DFT results

GeBi2Se4 (R3m), Li substituting for Ge, 1 in 4 / r2SCANh / calculated widest gap near the Fermi level: 0.383 eV / calculated gap between filled and empty levels: 0.000 eV
ordered Hf$_{0.5}$Ti$_{0.5}$S$_2$ (No. 164), neutral Ti$_{Hf}$ center, supercell size: 24 atoms / PBE0 / calculated widest gap near the Fermi level: 1.501 eV / calculated gap between filled and empty levels: 1.501 eV
Li$_2$BiSbO$_6$ (No. 146), neutral Sb$_{i}$ center, supercell size: 40 atoms / GGA-PBEsol / calculated widest gap near the Fermi level: 1.307 eV / calculated gap between filled and empty levels: 0.201 eV
WMoTe4, As substituting for Te (next to 2 Mo and 1 W) in a sheet, 1 in 24 / GGA-PBE / calculated widest gap near the Fermi level: 1.033 eV / calculated gap between filled and empty levels: 0.000 eV
ordered In$_{0.5}$Ga$_{1.5}$O$_3$ (No. 146) / HSE06@PBE / calculated widest gap near the Fermi level: 3.762 eV / calculated gap between filled and empty levels: 3.762 eV [measured: In0.5Ga1.5O3 (alloy): band gap 4.55 eV (film)]
InPS$_4$ (No. 82), neutral V$_{In}$ center, supercell size: 30 atoms / HSE06@PBE / calculated widest gap near the Fermi level: 1.873 eV / calculated gap between filled and empty levels: 0.826 eV [measured: undoped InPS4 (I-4): band gap 3.44 eV]
Ga3AlAs3Sb (Pm) / HSE03 / calculated widest gap near the Fermi level: 0.394 eV / calculated gap between filled and empty levels: 0.394 eV
ordered Sn$_{0.125}$Si$_{0.875}$ (No. 35) / HSEsol / calculated widest gap near the Fermi level: 0.642 eV / calculated gap between filled and empty levels: 0.642 eV
CdZn5S3Te3 (P3m1), As substituting for Te (next to 1 Cd and 3 Zn), 1 in 9 / AM05 / calculated widest gap near the Fermi level: 0.232 eV / calculated gap between filled and empty levels: 0.000 eV
BaCu2Se2 (I4/mmm), P substituting for Se, 1 in 10 / PW91 / calculated widest gap near the Fermi level: 0.251 eV / calculated gap between filled and empty levels: 0.000 eV [measured: undoped BaCu2Se2 (Pnma): band gap 1.63 eV (diffuse reflectance)]
ordered In$_2$S$_{2.5}$Se$_{0.5}$ (No. 5), neutral Se$_{S}$ center (site 1 of 3), supercell size: 40 atoms / HSE06 (remark: doubtful: the k-points may have missed a band edge, or a crossing of bands) / calculated widest gap near the Fermi level: 1.208 eV / calculated gap between filled and empty levels: 1.208 eV
Ta2O5 (Pbam), neutral O vacancy (site 3 of 3), 28-atom cell / PBE0@PBE / calculated widest gap near the Fermi level: 3.041 eV / calculated gap between filled and empty levels: 2.670 eV [measured: undoped Ta2O5 (phase not stated): band gap 3.9 eV]